Computed values

| crystal | symmetry | case | functional | remark | result | observed |
|---|---|---|---|---|---|---|
| LiS | P6$_{3}$/mmc | +1.5% equibiaxial strain in (0001) | HSE06 | - | cell length a 4.022 angstrom; lattice constant c 9.556 angstrom; theoretical density 1.935 g/cc; mean nearest-neighbour distance 2.368 angstrom; shortest bond length from Li to its first coordination sphere 2.553 angstrom; longest Li–X distance (X = first-shell neighbor) 2.675 angstrom | - |
| orthorhombic BaO$_{3}$Ti | - | - | PBEsol | - | cell length a 3.955 angstrom; b-axis lattice constant 5.654 angstrom; lattice constant c 5.671 angstrom; theoretical density 6.107 g/cc; mean nearest-neighbour distance 2.072 angstrom | a = 3.99, b = 5.669, c = 5.682 Å (diffraction, on the paper's own axes); BaO3Ti (phase II): density = 6.02 g/cm³ (calculated density, as from X-ray cell) |
| InSb | C2/m | - | r2SCAN | - | cell length a 5.363 angstrom; b-axis lattice constant 4.067 angstrom; lattice constant c 5.021 angstrom; theoretical density 7.224 g/cc; mean nearest-neighbour distance 3.231 angstrom; β (conventional cell) 96.70 degrees | InSb (F-43m): density = 5.8 g/cm³ |
| NiCu10Al3 | P3m1 | - | r2SCAN | - | cell length a 2.624 angstrom; lattice constant c 28.46 angstrom; theoretical density 7.585 g/cc; mean nearest-neighbour distance 2.527 angstrom; shortest bond length from Cu to its first coordination sphere 2.488 angstrom; longest Cu–X distance (X = first-shell neighbor) 2.624 angstrom | - |
| Cd2Hg2STe3 | P3m1 | +1% biaxial strain in the (0001) plane | r2SCAN | - | cell length a 4.577 angstrom; lattice constant c 14.70 angstrom; theoretical density 6.480 g/cc; mean nearest-neighbour distance 2.742 angstrom; shortest bond length from Hg to its first coordination sphere 2.715 angstrom; longest Hg–X distance (X = first-shell neighbor) 2.853 angstrom | - |
| GaInS$_{3}$ | Cmc2$_{1}$ | +2.4% equibiaxial strain in (010) | r2SCAN+D3(BJ) | - | cell length a 3.853 angstrom; b-axis lattice constant 18.85 angstrom; lattice constant c 6.301 angstrom; theoretical density 4.074 g/cc; mean nearest-neighbour distance 2.347 angstrom; shortest bond length from S to its first coordination sphere 2.253 angstrom | GaInS3 (Cmc21): a = 3.811, b = 19.06, c = 6.194 Å (on the paper's own axes) |
| CrCoPt2 | P4/mmm | +4.5% biaxial strain in the (001) plane | PBEsol | doubtful | cell length a 3.960 angstrom; lattice constant c 3.525 angstrom; theoretical density 15.05 g/cc; mean nearest-neighbour distance 2.651 angstrom; shortest bond length from Pt to its first coordination sphere 2.651 angstrom; longest Pt–X distance (X = first-shell neighbor) 2.800 angstrom | unstrained CrCoPt2 (P4/mmm): a = 3.819, c = 3.746 Å (diffraction) |
| Fe$_{2}$S$_{2}$SeTe | Pm | +1% equibiaxial strain in (100) | r2SCAN | - | cell length a 4.802 angstrom; b-axis lattice constant 3.599 angstrom; lattice constant c 5.795 angstrom; theoretical density 6.362 g/cc; mean nearest-neighbour distance 2.324 angstrom; shortest bond length from Se to its first coordination sphere 2.372 angstrom | - |
| Co6SiGe3 | Cm | -1.2% uniaxial strain along [001] | r2SCAN | - | cell length a 11.66 angstrom; b-axis lattice constant 3.839 angstrom; lattice constant c 6.549 angstrom; theoretical density 8.213 g/cc; mean nearest-neighbour distance 2.286 angstrom; shortest bond length from Si to its first coordination sphere 2.240 angstrom | - |
| BaCa$_{2}$FGaO$_{4}$ | I4/mcm | -1% equibiaxial strain in (001) | HSE06 | - | cell length a 6.591 angstrom; lattice constant c 11.21 angstrom; theoretical density 5.051 g/cc; mean nearest-neighbour distance 2.130 angstrom; shortest bond length from Ba to its first coordination sphere 2.802 angstrom; longest Ba–X distance (X = first-shell neighbor) 2.826 angstrom | - |
| Au4Ag3CdIn | P1 | - | PBEsol | - | cell length a 4.137 angstrom; b-axis lattice constant 5.033 angstrom; lattice constant c 8.735 angstrom; theoretical density 14.11 g/cc; mean nearest-neighbour distance 2.886 angstrom | - |
| PdIn5 | P4/mmm | +1.5% uniaxial strain along [110] | r2SCAN | - | cell length a 4.642 angstrom; lattice constant c 7.026 angstrom; theoretical density 7.467 g/cc; mean nearest-neighbour distance 2.833 angstrom; shortest bond length from In to its first coordination sphere 2.792 angstrom; longest In–X distance (X = first-shell neighbor) 3.313 angstrom | - |
| C$_{2}$Mo$_{2}$V | R$\bar{3}$m | - | r2SCAN | - | cell length a 2.971 angstrom; lattice constant c 21.63 angstrom; theoretical density 8.041 g/cc; mean nearest-neighbour distance 2.095 angstrom | - |
| MnO$_{6}$RaSe | P312 | at 6 gigapascals | HSE06 | - | cell length a 4.876 angstrom; lattice constant c 5.837 angstrom; theoretical density 6.300 g/cc; mean nearest-neighbour distance 1.891 angstrom; ⟨d⟩ from the Se site to its 6 NNs 1.782 angstrom | - |
| CaO$_{2}$ | I4/mmm | at 8 gigapascals | HSE06 | - | cell length a 3.233 angstrom; lattice constant c 6.434 angstrom; theoretical density 3.560 g/cc; mean nearest-neighbour distance 1.779 angstrom; shortest bond length from Ca to its first coordination sphere 2.401 angstrom; longest Ca–X distance (X = first-shell neighbor) 2.483 angstrom | CaO2 (C11, CaC2 type, I4/mmm) at ambient pressure: a = 5.01 Å (face-centred tetragonal cell); CaO2 (I4/mmm) at ambient pressure: density = 3.23 g/cm³ |
| Ga$_{2}$Mn$_{2}$S$_{5}$ | P$\bar{3}$m1 | magnetic ordering: ferromagnetic | r2SCAN+rVV10 | - | cell length a 3.681 angstrom; lattice constant c 15.26 angstrom; theoretical density 3.798 g/cc; mean nearest-neighbour distance 2.344 angstrom | Ga2Mn2S5 (trigonal, P-3m1): a = 3.72, c = 15.24 Å (single crystal), density = 3.73 g/cm³ |
| Mo2VSi2 | P4/mbm | +1.2% biaxial strain in the (001) plane | r2SCAN | - | cell length a 6.534 angstrom; lattice constant c 3.291 angstrom; theoretical density 7.069 g/cc; mean nearest-neighbour distance 2.492 angstrom; shortest bond length from V to its first coordination sphere 2.549 angstrom; longest V–X distance (X = first-shell neighbor) 2.549 angstrom | - |
| La3LuSc2O9 | P3m1 | -1% biaxial strain in the (0001) plane | HSE06 | - | cell length a 3.677 angstrom; lattice constant c 17.79 angstrom; theoretical density 6.581 g/cc; mean nearest-neighbour distance 2.249 angstrom; shortest bond length from Sc to its first coordination sphere 2.020 angstrom; longest Sc–X distance (X = first-shell neighbor) 2.484 angstrom | - |
| PtTa$_{5}$ | C2/m | - | r2SCAN | - | cell length a 10.24 angstrom; b-axis lattice constant 3.375 angstrom; lattice constant c 6.399 angstrom; theoretical density 17.44 g/cc; mean nearest-neighbour distance 2.821 angstrom; β (conventional cell) 108.8 degrees | - |
| F$_{2}$ILa | R$\bar{3}$m | +1.5% equibiaxial strain in (0001) | r2SCAN+D3(BJ) | - | cell length a 4.271 angstrom; lattice constant c 34.29 angstrom; theoretical density 5.588 g/cc; mean nearest-neighbour distance 2.650 angstrom; shortest bond length from La to its first coordination sphere 2.391 angstrom; longest La–X distance (X = first-shell neighbor) 2.698 angstrom | - |
| MnCo4Ga3 | Pmmm | +0.8% biaxial strain in the (100) plane | PBEsol | - | cell length a 2.850 angstrom; b-axis lattice constant 4.033 angstrom; lattice constant c 8.066 angstrom; theoretical density 8.954 g/cc; mean nearest-neighbour distance 2.452 angstrom; shortest bond length from Mn to its first coordination sphere 2.465 angstrom | - |
| Hg$_{7}$MgS$_{4}$Se$_{4}$ | P3m1 | -1.2% equibiaxial strain in (11$\bar{2}$0) | r2SCAN | - | cell length a 4.241 angstrom; lattice constant c 27.58 angstrom; theoretical density 7.146 g/cc; mean nearest-neighbour distance 2.582 angstrom; shortest bond length from Se to its first coordination sphere 2.578 angstrom; longest Se–X distance (X = first-shell neighbor) 2.687 angstrom | - |
| AuBi$_{3}$CoCu | P$\bar{3}$m1 | -0.8% equibiaxial strain in (11$\bar{2}$0) | r2SCAN | - | cell length a 4.322 angstrom; lattice constant c 15.94 angstrom; theoretical density 12.09 g/cc; mean nearest-neighbour distance 2.677 angstrom; shortest bond length from Co to its first coordination sphere 2.521 angstrom; longest Co–X distance (X = first-shell neighbor) 2.775 angstrom | - |
| Ba$_{6}$GeO$_{2}$Si | I$\bar{4}$2m | uniaxial strain ∥ [110]: +1.5% | r2SCAN | - | cell length a 7.607 angstrom; lattice constant c 10.75 angstrom; theoretical density 5.110 g/cc; mean nearest-neighbour distance 2.859 angstrom; shortest bond length from Ge to its first coordination sphere 3.431 angstrom; longest Ge–X distance (X = first-shell neighbor) 3.803 angstrom | - |